Computed values

Within vdW-DF3-opt1, monoclinic C₄H₁₀F₄PbS₂ [#14] (remark: doubtful) is found to have a hole effective mass (harmonic mean over directions) of 8.395 m₀.

Within r2SCAN+D3(BJ), tetragonal Ta₂Se [#129] is found to have a volume per atom of 19 Å3/atom. When it is measured, the volume is 18.67 Å³/atom (diffraction).